Computed values

When CaCoMnGe2 in I-4m2, tetragonal is calculated with r2SCAN (remark: doubtful), the formation energy is -0.40 eV per atom.
When TiHfTaGe6 in P2, monoclinic (pressurized to 1.5 GPa) is calculated with r2SCAN, the lowest optical phonon at the zone centre (negative if imaginary) is 84.84 cm⁻¹.
We ran HSE06 on boron nitride (BN) in F-43m, cubic (uniaxial [001] strain of +1%) and found that its theoretical smallest direct gap is 10.43 eV. As measured, BN (hexagonal (h-BN), P63/mmc) has a smallest direct gap of 6.45 eV (film, doped, 300 K, photocurrent excitation spectroscopy).
We ran MACE-MPA-0 (machine-learned potential) on TiAuZn2 in P4/mmm and found that its volume is 16.0 Å³ per atom.
We ran PBEsol on HSE06 bands + SOC on GaAlN2 in P4/nmm (-0.8% biaxial strain in the (001) plane) and found that its electron mobility at 300 K (mean over directions) is 482.0 cm²/(V s), its electron mobility at 300 K (in the strained plane, on average) is 488.3 cm²/(V s) and its electron mobility at 300 K (normal to the strained plane) is 469.4 cm²/(V s). As measured, Al0.5Ga0.5N (alloy, P63mc) has an electron mobility of 74 cm²/(V s) (film, 4.4e+18 carriers per cm³, n-type, Si-In co-doped).
When La6SbAs3Se2 in C2 is calculated with PBEsol (remark: without LO-TO splitting), the highest zone-center phonon frequency is 179 cm⁻¹.
We ran r2SCAN on SnSiO4 in Cmmm, orthorhombic and found that its lattice constant a is 6.254 Å, its lattice constant b is 6.426 Å, its lattice constant c is 2.950 Å, its density is 5.904 g/cm³ and its mean distance to the nearest neighbour is 1.834 Å.
When IrRu3 in Pm-3m, cubic is calculated with HSE06, the theoretical band gap is 0.00 eV.
When ZrTeS4 in P2/m, monoclinic is calculated with PET-OMat-S+D3(BJ) (machine-learned potential), the formation energy is -0.85 eV per atom.
We ran r2SCAN on Na2MgHfTe4 in P2/m and found that its hole mass (harmonic mean over directions) is 0.317 m_e.
We ran PBEsol+DMFT on ZrWV2 in Fm-3m, cubic and found that its largest lasting moment of a d shell in the paramagnet is 0.552 μB, its largest instantaneous moment of a d shell is 1.951 μB and its mass enhancement of the quasiparticles is 1.366.
We ran HSE06 on Na2Al2PoTe3 in Fmm2, orthorhombic (remark: doubtful: it includes the strain energy of another functional's geometry) and found that its energy of mixing from NaAlPo2 and NaAlTe2 in the I4/mcm structure is 2.081 meV/atom.